Calculated properties

According to DFT-HSE06, Mn1 Ni2 Sc1 in P4/mmm, tetragonal has a density of states within about 0.4 eV of the Fermi level of 0.291 states/eV per atom, a spin polarisation near the Fermi level of 13.54 %, a highest zone-centre vibration of the computed cell of 288.3 cm⁻¹ and a largest spin moment on one atom of 4.200 μB.
According to rev-vdW-DF2, LuCoSi in P4/nmm has a density of states within about 0.4 eV of the Fermi level of 0.755 states/eV per atom.
At the r2SCAN+SOC level, BaSrAg2Ge6 in Amm2 shows a density of states within about 0.4 eV of the Fermi level of 0.268 states/eV per atom and an energy of mixing from SrAgGe3 and BaAgGe3 in the I4mm structure of 1.812 meV/atom.
According to HSEsol, N2 Nb1 V1 in Pmm2, orthorhombic (1/1 superlattice) has a density of states within about 0.4 eV of the Fermi level of 0.074 states/eV per atom, a shear modulus (Hill average) of 269.6 GPa, a Young's modulus (Hill average) of 651.2 GPa, a Poisson's ratio (Hill average) of 0.208, a longitudinal speed of sound in a polycrystal of 9.794 km/s and a transverse speed of sound in a polycrystal of 5.948 km/s.
At the DFT-PBEsol level, Hf1 Pd3 in Pm-3m, cubic (remark: doubtful: the average over energy may be far from the value at the Fermi level itself, and can even change the other way) shows a density of states within about 0.4 eV of the Fermi level of 0.470 states/eV per atom.
According to vdW-DF-C09, Cu1 Ir1 W2 in Fmmm, orthorhombic has a density of states within about 0.4 eV of the Fermi level of 0.910 states/eV per atom.
According to DFT-PBEsol, Cd3HgSn4S4 in Cm (+1% uniaxial strain along [001]) has a density of states within about 0.4 eV of the Fermi level of 0.234 states/eV per atom, an energy relative to the unstrained cell of 0.295 meV/atom and a uniaxial stress, positive in tension of 0.339 GPa.
Experimentally, Al1 Fe1 (Pm-3m) has an ordered moment of 0 μB (for Fe). At the OFR2 level, Al1 Fe1 in Pm-3m, cubic shows a density of states within about 0.4 eV of the Fermi level of 1.105 states/eV per atom, a spin polarisation near the Fermi level of -68.44 % and a largest spin moment on one atom of 0.728 μB.
According to DFT-PBEsol, Ga4AlN4Sb in Imm2 has a density of states within about 0.4 eV of the Fermi level of 0.133 states/eV per atom and a highest zone-centre vibration of the computed cell of 644.9 cm⁻¹.
According to HSEsol, Ba1 Cu1 O2 Se1 Sr1 in I4/mmm, tetragonal ((001) in-plane biaxial strain of +1.5%) has a density of states within about 0.4 eV of the Fermi level of 0.244 states/eV per atom, an energy relative to the unstrained cell of 5.620 meV/atom and a mean in-plane stress, positive in tension of 3.166 GPa.
At the HSEsol level, As7 Ge4 N1 in R3, rhombohedral (at the lattice parameters of Si4As7N) shows a density of states within about 0.4 eV of the Fermi level of 0.178 states/eV per atom.
At the DFT-PBEsol level, Lu1 Sb1 Te1 Y1 in C2/m, monoclinic shows a density of states within about 0.4 eV of the Fermi level of 0.394 states/eV per atom, a shear modulus (Hill average) of 36.85 GPa, a Young's modulus (Hill average) of 93.49 GPa, a highest zone-centre vibration of the computed cell of 180.9 cm⁻¹, an energy of mixing from Y2SbTe and Lu2SbTe in the R-3m structure of -0.822 meV/atom and a Poisson's ratio (Hill average) of 0.269.